DFT results

Calculations on Ga5AlSb6 [Cm, #8] with revPBE yield an atomic volume of 31.2 Å³/atom. With PET-MAD-S 1.6 (machine-learned potential), we obtain for PdNiAs [P-62m, #189] (+1.2% uniaxial strain parallel to [11-20]) an atomic volume of 13.9 Å³/atom. With GGA-PBEsol, we obtain for KFe2As2 [I4/mmm, #139] (+0.5% uniaxial strain parallel to [100]) an atomic volume of 18.9 Å³/atom. Calculations on CoNi [P4/nmm, #129] with PET-OMat-S (machine-learned potential) yield an atomic volume of 10.8 Å³/atom. Calculations on Ni3Fe [C2/m] (+0.5% biaxial strain in the (001) plane) with MACE-MPA-0 (machine-learned potential) yield an atomic volume of 11.2 Å³/atom. In the lab, unstrained Ni3Fe (Pm-3m) shows a volume of 11.14 Å³/atom (diffraction). Calculations on WNbCo6 [P4/mmm, #123] with PET-OMat-S (machine-learned potential) yield an atomic volume of 11.8 Å³/atom. With LDA, we obtain for WTaAl6 [C2/m, #12] an atomic volume of 14.9 Å³/atom. Calculations on BaTiO2S [Pm] with GGA-PBE yield an atomic volume of 18.6 Å³/atom. Calculations on hcp W with GGA-PBE yield an atomic volume of 16.4 Å³/atom. In the lab, W (Im-3m) shows a volume of 15.85 Å³/atom (diffraction). With rSCAN, we obtain for Pd an atomic volume of 15.0 Å³/atom. Experiment gives Pd (Fm-3m) a volume of 14.71 Å³/atom (diffraction). With GFN1-xTB (tight binding), we obtain for NbMoSe2S2 [P3m1] an atomic volume of 17.9 Å³/atom. With PET-OMat-S (machine-learned potential), we obtain for K2TeCl6 [Fm-3m, #225] (under 1 GPa) an atomic volume of 29.0 Å³/atom. In experiments on K2TeCl6 (Fm-3m) at ambient pressure, the volume is 28.96 Å³/atom (diffraction). Calculations on cotunnite-type PbBr2 with GGA-PBEsol yield an atomic volume of 29.8 Å³/atom. In experiments on it, the volume is 30.32 Å³/atom (diffraction). Calculations on GeSc2Se4 [I-4m2, #119] with LDA yield an atomic volume of 22.1 Å³/atom. Calculations on Mg3Zn5O8 [P3m1] (P3m1 order with 25% unlike pairs) with GGA-PBEsol yield an atomic volume of 11.8 Å³/atom. Calculations on elpasolite-type Rb2NaAlF6 with SevenNet-l3i5+D3(BJ) (machine-learned potential) yield an atomic volume of 14.5 Å³/atom. Calculations on GeSi7 [Pmm2, #25] (under 4 GPa) with rSCAN yield an atomic volume of 19.7 Å³/atom. Calculations on IrNi3GeSi3 [Pm, #6] with GGA-PBEsol yield an atomic volume of 12.8 Å³/atom. With LDA, we obtain for Ti2SiGe [P-6m2, #187] an atomic volume of 16.5 Å³/atom. Calculations on SiO2 [P6_222, #180] with GGA-PBEsol yield an atomic volume of 13.7 Å³/atom. Measurements on it find a volume of 13.23 Å³/atom (diffraction). With GGA-PBE, we obtain for Ba5Ni5Sb [P-6m2, #187] an atomic volume of 27.6 Å³/atom. With GGA-PBE, we obtain for Ba2HfTaO6 [P4/mmm, #123] an atomic volume of 14.5 Å³/atom. With r2SCAN+rVV10, we obtain for Sn3C2Ge [P3m1, #156] (under 2 GPa) an atomic volume of 19.4 Å³/atom. Calculations on Li2Nb2O3Se3 [R3, #146] with SevenNet-l3i5 (machine-learned potential) yield an atomic volume of 16.9 Å³/atom.